Computed values

PBEsol gives manganite (HMnO2) (at 4 GPa) a volume of 8 Å³/atom. In the lab, HMnO2 (P21/c) at ambient pressure shows a volume of 8.45 Å³/atom (diffraction).

MACE-MPA-0 (machine-learned potential) predicts that Pb2MgTeO6 [Fm-3m] has an energy of formation of -1.6 eV/atom.